Task: estimate the DFT (PBEsol) result for C4HfSnTi2 in No. 156 (remark: doubtful).
Answer: static dielectric constant 29.9

Q: What does r2SCAN meta-GGA give for Br2ISc in No. 63?
A: The static dielectric constant is 7.6.

Q: What does DFT (PBEsol) give for ScIn2N3 in P-3m1 (remark: doubtful)?
A: The static dielectric constant is 39.8.

Task: estimate the r2SCAN meta-GGA result for Cl6CsSb in No. 148 (-2.4% (0001) biaxial strain).
Answer: static dielectric constant 5.5

Task: estimate the r2SCAN meta-GGA result for NaAg3ZrSe4 in P-43m (-1% biaxial strain in the (111) plane).
Answer: static dielectric constant 6.9

Task: estimate the DFT (PBEsol) result for K2O6TeTi in No. 225.
Answer: static dielectric constant 37.2

Q: What does DFT (PBEsol) give for O6Sc2SnZn in No. 146 (+2% uniaxial deformation along [0001], cell otherwise fixed)?
A: The static dielectric constant is 19.9.

Task: estimate the r2SCAN meta-GGA result for Ba3O7Sr4 in No. 71 (uniaxial strain ε = -3.6% along [001]).
Answer: static dielectric constant 64.7

Task: estimate the r2SCAN+D3(BJ) result for NaLa2C3O9F in P-6m2.
Answer: static dielectric constant 9.6

Q: What does r2SCAN meta-GGA give for I6LaNa2Tl in No. 146?
A: The static dielectric constant is 8.5.

Task: estimate the DFT (PBEsol) result for AlGaS2Se in No. 8 (+0.5% (100) biaxial strain).
Answer: static dielectric constant 9.4

Q: What does r2SCAN meta-GGA give for Ba2Br2CN2 in No. 12?
A: The static dielectric constant is 7.8.

Q: What does DFT (PBEsol) give for rock-salt MgSe in Fm-3m?
A: The static dielectric constant is 17.2.

Task: estimate the r2SCAN meta-GGA result for GeS2 in No. 43.
Answer: static dielectric constant 6.3

Task: estimate the DFT (PBEsol) result for RbKMgGeO4 in I-4.
Answer: static dielectric constant 11.1

Task: estimate the DFT (PBEsol) result for BaGeTe2 in No. 166 (remark: doubtful: two programs disagree under PBEsol).
Answer: static dielectric constant 46.3

Q: What does DFT (PBEsol) give for Mg2V2O7 in P-1 (-3% biaxial strain in the (010) plane, other dimensions held)?
A: The static dielectric constant is 11.2.
As measured, unstrained Mg2V2O7 (P-1) has a static permittivity of 10.5 (polycrystal, microwave dielectric measurement).

Task: estimate the DFT (PBEsol) result for Mg4O3Te in No. 186.
Answer: static dielectric constant 12.3

Task: estimate the r2SCAN meta-GGA result for ClHORb2 in No. 11.
Answer: static dielectric constant 6.0

Task: estimate the DFT (PBEsol) result for HfO4Zr in No. 7.
Answer: static dielectric constant 19.4
Experimentally, Hf0.5Zr0.5O2 (alloy, mixed orthorhombic/tetragonal) has a static permittivity of 61 (298 K, 10 nm ALD film, oxygen-deficient (0.1 s ozone dose), 1 kHz, zero bias, small-signal capacitance).

Task: estimate the DFT (PBEsol) result for Ni3Si3Ti2Zr in No. 156 (-1.5% (0001) biaxial strain) (remark: doubtful).
Answer: static dielectric constant 26.8

Task: estimate the DFT (PBEsol) result for Ag2BiCl6Tl in No. 146.
Answer: static dielectric constant 14.0

Task: estimate the DFT (PBEsol) result for AsBeNa in No. 129.
Answer: static dielectric constant 13.7

Q: What does DFT (PBEsol) give for AlBeSe4Tl in No. 82 (remark: doubtful)?
A: The static dielectric constant is 13.1.

Q: What does r2SCAN meta-GGA give for Al2CaTe4 in No. 125 (-1% (001) biaxial strain)?
A: The static dielectric constant is 12.5.

Q: What does DFT (PBEsol) give for Pb2Ti3O8 in C2/m (+1.5% biaxial strain in the (010) plane)?
A: The static dielectric constant is 69.0.

Task: estimate the r2SCAN meta-GGA result for alpha-quartz GeO2 (+3% (0001) biaxial strain).
Answer: static dielectric constant 5.8
Experimentally, unstrained GeO2 (P42/mnm) has a static permittivity of 14.5 (single crystal, in the basal plane, infrared reflectance).

Task: estimate the r2SCAN meta-GGA result for AlGaHgS3Se in No. 1 (-3% biaxial strain in (010), no Poisson relaxation).
Answer: static dielectric constant 10.5

Q: What does DFT (PBEsol) give for AlBr6Cs2Na in No. 225?
A: The static dielectric constant is 8.4.

Q: What does DFT (PBEsol) give for AgAlO5S in No. 15?
A: The static dielectric constant is 26.5.

Task: estimate the r2SCAN meta-GGA result for Cs6OS2 in P-3m1.
Answer: static dielectric constant 20.8

Q: What does DFT-LDA give for BeS3Zn2 in No. 44 (at 6 gigapascals)?
A: The static dielectric constant is 8.0.